Simulation summary

Task: estimate the MACE-MPA-0 (machine-learned potential) result for ordered Ge0.5Si1.5C3 (Cm) (remark: doubtful: this method may have relaxed the cell to another structure than the given one).
Answer: compression modulus 150 GPa

Task: estimate the DFT-PBEsol result for hexagonal WO3 (P6/mmm).
Answer: ΔE relative to Im-3 -0.96 meV per atom

Task: estimate the WC result for Ti3Sn (Pm-3m).
Answer: average DOS within approximately ±0.2 eV of the Fermi level 1.371 states/eV per atom, G_VRH 34.75 GPa, VRH-averaged elastic modulus E 95.32 GPa, second-order elastic constant C11 132.0 GPa, second-order elastic constant C12 119.4 GPa and second-order elastic constant C44 87.83 GPa

Task: estimate the DFT-PBEsol result for ordered Ba0.5Sr0.5ZrO3 (Fm-3m) (remark: without LO-TO splitting).
Answer: top zone-centre optical mode 824 cm⁻¹

Task: estimate the PBEsol0 result for Cd3SeTe2 (Imm2) (at 4 GPa).
Answer: calculated smallest valence-to-conduction band gap at the same k-point 2.216 eV

Task: estimate the rev-vdW-DF2 result for PtSbS3 (C2/m).
Answer: mass per unit volume 6.529 g/cm^3, nearest-neighbor distance averaged over all atoms 2.493 angstrom, lattice parameter a 6.188 angstrom, lattice parameter b 3.554 angstrom, lattice parameter c 19.29 angstrom and interaxial angle β in the conventional cell 97.80 degrees

Q: What does DFT-PBE give for In (indium metal) (P63/mmc)?
A: The average DOS within approximately ±0.2 eV of the Fermi level is 0.489 states/eV per atom and the mean Fermi speed is 11.11 10⁵ m/s.

Q: What does DFT-PBEsol give for Ti2PdNiSi4 (Pm) (+3.6% strain along [001], no Poisson relaxation)?
A: The average DOS within approximately ±0.2 eV of the Fermi level is 0.504 states/eV per atom, the energy difference ΔE with respect to the unstrained lattice is 9.322 meV per atom and the σ (uniaxial, tension positive) is 5.806 GPa.

Q: What does Tersoff (force field) give for Ge2Si3 (R3m) (+2% biaxial strain in the (0001) plane)?
A: The cell volume per atom is 21.7 Å³/atom.

Experimentally, unstrained Fe0.5Ni0.5 (alloy, Fm-3m) has a saturation moment per atom of 1.69 μB (experimental value quoted from Swartzendruber et al.).
Task: estimate the DFT (LDA) result for NiFe (P-6m2) ([1-100] axis strained uniaxially by -2.4%).
Answer: net magnetization 1.44 μ_B/atom

Q: What does vdW-DF-cx give for Mn2FeNi3 (Pmmm) (-3% strain along [100], no Poisson relaxation)?
A: The average DOS within approximately ±0.2 eV of the Fermi level is 1.263 states/eV per atom, the degree of spin polarisation around EF is 18.57 % and the maximum local spin moment is 2.288 Bohr magnetons.

In experiments on AlAs (F-43m), the shear modulus is 44 GPa and the Young's modulus is 116 GPa.
Task: estimate the PET-OMAD-S (machine-learned potential) result for wurtzite AlAs (P63mc).
Answer: G_VRH 35.32 GPa, VRH-averaged elastic modulus E 90.76 GPa, second-order elastic constant C11 121.8 GPa, second-order elastic constant C12 52.87 GPa, second-order elastic constant C13 35.53 GPa and second-order elastic constant C33 141.2 GPa

Task: estimate the PBE+D3(BJ) result for BiSbS3 (C2) (+1.2% equibiaxial strain in (100)) (remark: doubtful: it relaxed to a cell whose proportions differ from the given one's by over 8%).
Answer: cell volume per atom 24.6 Å³/atom

Q: What does DFT-PBEsol give for BiSb (bismuth antimonide) (P63mc)?
A: The enthalpy of formation is 0.17 eV/atom.

Q: What does PET-OMat-S (machine-learned potential) give for La2YTaO7 (Cmmm) (at 5 GPa)?
A: The cell volume per atom is 14.4 Å³/atom.

Q: What does DFT-PBEsol give for ordered ZnSe0.5Te0.5 (P3m1)?
A: The harmonic mean of the directional hole effective masses is 0.178 m_e.

Task: estimate the DFT-PBEsol result for ordered Hf0.25Zr0.75O2 (P-4m2) (remark: doubtful: it includes the strain energy of another functional's geometry).
Answer: enthalpy of formation -3.56 eV/atom

Q: What does HSE03 give for CuGaTi2Se6 (P4/mmm)?
A: The calculated Eg is 0.00 eV.

Q: What does bond-order (force field) give for wurtzite cadmium(II) selenide (P63mc) ([0001] axis strained uniaxially by -1.5%) (remark: without LO-TO splitting)?
A: The top zone-centre optical mode is 230 cm⁻¹.

Task: estimate the DFT-PBEsol result for TaVO5 (I4mm) (remark: doubtful: it includes the strain energy of another functional's geometry).
Answer: enthalpy of formation -2.49 eV/atom

Task: estimate the MACE-MPA-0 (machine-learned potential) result for AlIn2GaS6 (R3).
Answer: cell volume per atom 20.3 Å³/atom

Task: estimate the DFT-PBE result for Dy2NiAs2 (P63/mmc).
Answer: enthalpy of formation -1.24 eV/atom

Task: estimate the DFT-PBE result for LiBe2SiGe (P4/nmm) (biaxially strained by -1.5% in the (001) plane, cell otherwise fixed).
Answer: nearest-neighbor distance averaged over all atoms 2.363 angstrom, shortest Be nearest-neighbour distance 2.188 angstrom and maximum first-shell bond length around beryllium 2.377 angstrom

Task: estimate the DFT-PBEsol result for CsInO2 (P63/mmc).
Answer: CBM effective mass 0.28 m_e